Calculated properties

In2Cr3F8 (P-1) | r2SCAN+U+rVV10 shifted to the HSE06 gap | long-wavelength limit of the optical refractive index n∞: 1.87 | ε∞: 3.48 | optical constant n at 589 nm: 1.99 | optical anisotropy Δn in the long-wavelength limit: 0.403 | refractive-index anisotropy at 589 nm: 0.594 | Abbe's number: 7.4
F6FrInNi (Imma, No. 74) | HSE06 | theoretical lowest direct bandgap: 4.73 eV | theoretical band gap with SOC: 4.69 eV
Ag3InZn4 (Pmma, No. 51) | r2SCAN | Im ε_inter at ħω = 3 eV: 7.5 | Im ε_inter at ħω = 5 eV: 2.4
As4CoPdSr2 (Amm2, No. 38) | r2SCAN | mean Sr Bader volume: 18.6 Å³ | mean Co Bader volume: 13.8 Å³ | mean Pd Bader volume: 20.0 Å³ | mean As Bader volume: 24.6 Å³
NbNi6W (Pmm2, No. 25) | r2SCAN | Nb 4d electron count per atom (filled states): 4.4 | Nb 4d-band center vs. EF (occupied states): -3.37 eV | W 5d electron count per atom (filled states): 5.1 | W 5d-band center vs. EF (occupied states): -3.51 eV | Ni 3d electron count per atom (filled states): 8.8 | Ni 3d-band center vs. EF (occupied states): -2.33 eV
NaO5TeV (P21/c, No. 14) | r2SCAN | average volume per atom: 14 A^3/atom; vs expt.: volume = 13.89 Å³/atom (293 K, diffraction)
CaMn4P12 (Im-3, No. 204) | r2SCAN | average volume per atom: 15 A^3/atom
Pd2Pt6In (C2/m) | r2SCAN | ⟨q_Bader⟩(Pd): -0.05 e | ⟨q_Bader⟩(Pt): -0.15 e | ⟨q_Bader⟩(In): 0.98 e
NbPd12Y3 (P4/mmm, No. 123) | r2SCAN | nearest-neighbour Nb–Pd distance: 2.74 Å | distance between nearest palladium atoms: 2.74 Å | nearest-neighbour Y–Pd distance: 2.85 Å
Fr2PS5 (P-1, No. 2) | r2SCAN+rVV10 | ⟨q_Bader⟩(Fr): 0.84 e | ⟨q_Bader⟩(P): 1.65 e | ⟨q_Bader⟩(S): -0.67 e
Cs2Sb2Sn2Te (C2/m, No. 12) | r2SCAN+rVV10 | bare plasma frequency ωpl: 2.13 eV | RMS Fermi velocity: 5.35 ×10⁵ m/s | electrical resistivity times electron MFP: 62.7 ×10⁻¹⁶ Ω m² | minimum plasma energy ħω_p: 0.73 eV | maximum plasma frequency: 2.58 eV | ρ × λ (best axis): 43.3 ×10⁻¹⁶ Ω m²
As2BaLaS6 (P21/c, No. 14) | r2SCAN+rVV10 | me* (DOS): 2.5 m_0 | CB effective density of states at 300 K: 9.9e+19 cm^-3 | energy distance from the lowest conduction band to the next: 0.00 eV | hole effective mass: 1.2 m_0 | DOS effective mass m*_DOS (holes): 1.6 m_0 | effective density of states at the valence band edge at 300 K: 5.2e+19 cm^-3
CaCoGa2Zn (P4/mmm, No. 123) | r2SCAN | magnetic polarization J: 0.13 T | spin polarisation P(EF): 74 %
Cu2Pd3Sn (Cmmm, No. 65) | r2SCAN | Pd 4d projected DOS at the Fermi level (states/eV per Pd atom): 0.23 | Cu 3d projected DOS at the Fermi level (states/eV per Cu atom): 0.12 | Sn 5s projected DOS at the Fermi level (states/eV per Sn atom): 0.091 | Sn 5p projected DOS at the Fermi level (states/eV per Sn atom): 0.38
K6CdO4 (P63mc) | r2SCAN | average volume per atom: 20 A^3/atom
Cu6NbTe8Ti (P-4m2, No. 115) | r2SCAN+rVV10 | magnitude of e²qQ/h at the Nb site: 1.35 MHz | highest Nb NQR frequency: 0.225 MHz